Na5PS [P4/mmm] was studied in DFT (PBEsol) (remark: doubtful), where its low-frequency dielectric constant equals 15.9.
ThCr2Si2-type As2Rh2Sr was studied in TPSS, where its volume per atom equals 19.9 A^3/atom.
Within DFT (r2SCAN), La4AlPt3Ge4 [C2] is found to have an average distance from Al to its 3 nearest neighbors of 2.478 Å and an average distance from Pt to its 3 nearest neighbors of 2.503 Å.
CaYCuAg [F-43m] was studied in OFR2, where its D(E) averaged from about 0.2 eV below to about 0.2 eV above E_F equals 0.714 states/eV per atom and its mean magnitude of the group velocity on the Fermi surface equals 5.389 10⁵ m/s.
Within hybrid DFT (HSE06), Al3Ti2Zn [Cmmm] is found to have a calculated E_g of 0.00 eV.
Within HISS, Cl2Cs2F4Ti [C2/m] (at 1 GPa) is found to have a calculated E_g of 5.63 eV.
Within DFT-LDA, AlI4Y [C2/m] (on the lattice of YGaI4) is found to have a calculated E_g of 0.36 eV.
Within DFT (r2SCAN), orthorhombic perovskite strontium plumbate (remark: doubtful) is found to have a mean electronic dielectric constant ε_∞ of 5.723 and a static refractive index n(0) averaged over directions of 2.392.
C2CsCu [P4/mmm] was studied in DFT (PBEsol), where its single-crystal elastic constant C33 equals 287.3 GPa, its single-crystal elastic constant C44 equals 0.78 GPa and its polycrystalline Poisson's ratio ν (Hill average) equals 0.307.
Au6In [C2/m] was studied in PET-OMAD-S (machine-learned potential), where its Hill shear modulus equals 19.55 GPa, its Young's modulus (Voigt–Reuss–Hill average) equals 56.12 GPa, its ω_max(Γ) of the simulation cell equals 139.4 cm^-1, its polycrystalline Poisson's ratio ν (Hill average) equals 0.435, its longitudinal sound velocity v_l (polycrystalline) equals 3.104 km s⁻¹ and its polycrystalline shear wave velocity equals 1.053 km s⁻¹.
Within DFT (PBEsol), Al4As4BN [R3m] is found to have a formation energy per atom of -0.24 eV per atom.
Au2CuV [I-4m2] was studied in DFT (PBEsol) (remark: not the ground state), where its volume per atom equals 14.9 A^3/atom.
rhombohedral lanthanum aluminate (+2.4% uniaxial strain along [1-100]) was studied in DFT (r2SCAN), where its strain energy per atom equals 5.872 meV/atom and its longitudinal stress in uniaxial tension (+) or compression (−) equals 7.288 GPa.
Within DFT (r2SCAN), MgPbSe2 [P-3m1] is found to have a direction-averaged hole mass m_h (harmonic mean) of 0.290 m_e.
Within hybrid DFT (HSE06), LaMg2Zn2 [I4/mmm] (-3% biaxial strain in the (110) plane) is found to have a D(E) averaged from about 0.2 eV below to about 0.2 eV above E_F of 0.666 states/eV per atom and an average in-plane stress (tensile positive) of -3.460 GPa.
SrAgIn2Ge [I4mm] was studied in hybrid DFT (HSE06), where its volume per atom equals 25.1 A^3/atom.
C2Hf [P6/mmm] was studied in HISS, where its volume per atom equals 9.4 A^3/atom.
InPbSb [P6_3mc] was studied in DFT (PBEsol) (remark: without LO-TO splitting), where its highest optical phonon frequency at Γ equals 122 cm^-1.
NbPt2Se8Sn [P2/m] was studied in rVV10, where its formation energy per atom equals -0.39 eV per atom.
Within DFT (PBEsol), MnP-type NiSi [Pnma] (-1% uniaxial strain along [100]) is found to have a lowest q = 0 optical phonon frequency ν_opt (minus sign if imaginary) of 155.2 cm^-1.
Within WC, IrLiSe2 [R-3m] (+3% biaxial strain in the (11-20) plane) is found to have a strain energy per atom of 10.42 meV/atom and an average in-plane stress (tensile positive) of 3.052 GPa.
ScAlPAs [R3m] (-0.5% biaxial strain in the (11-20) plane) was studied in DFT (r2SCAN) (remark: without LO-TO splitting), where its highest optical phonon frequency at Γ equals 425 cm^-1.
As measured, SnO2 (P42/mnm) has a volume of 11.97 Å³/atom (diffraction). rutile tin dioxide [P4_2/mnm] was studied in r2SCAN0, where its volume per atom equals 11.8 A^3/atom.
Within DFT (r2SCAN), RhSb [P2_13] is found to have a formation energy per atom of -0.28 eV per atom.